Compound & Symmetry & System & Functional & Remark & Result & experiment \\
\hline
B1 indium antimonide & - & [111] axis strained uniaxially by -0.5% & PET-MAD-S 1.6 (machine-learned potential) & without LO-TO splitting & ω$_{max}$(Γ) 99 cm⁻¹ & unstrained InSb (zinc blende, F-43m): highest zone-centre phonon 180 cm⁻¹ (Raman spectroscopy) \\
CuCo & No. 221 & - & DFT-PBE & - & electronic density of states near the Fermi level (within about 0.2 eV) 0.857 states/eV per atom; mean Fermi velocity ⟨v$_{F}$⟩ 3.246 10⁵ m/s; spin polarization around the Fermi energy -72.36 %; largest atomic spin magnetic moment 1.403 Bohr magnetons & - \\
FeRbTe$_{2}$ & No. 15 & (100)-plane biaxial strain: -0.75% & DFT-PBE & - & net magnetization 0.00 μB per atom & - \\
CsTiTeSe & Pmm2 & - & DFT-r2SCAN & - & largest atomic spin magnetic moment 0.865 Bohr magnetons & - \\
Ni$_{3}$Fe$_{2}$Mn & No. 123 & - & MACE-MPA-0 (machine-learned potential) & without LO-TO splitting & ω$_{max}$(Γ) 248 cm⁻¹ & - \\
silica (SiO$_{2}$) & No. 141 & - & PBE+D3 & - & energy relative to the C2221 phase 80.36 meV per atom & - \\
ordered Hf$_{0.25}$Ti$_{0.75}$Si & No. 6 & (001)-plane biaxial strain: +1.5% & DFT-r2SCAN & - & mean atomic volume 15.6 Å³/atom & - \\
ordered W$_{0.5}$Mo$_{0.5}$Te$_{2}$ & - & atomically thin sheet, under an in-plane biaxial strain of +2% & PBEsol+SOC & - & workfunction 4.56 eV & - \\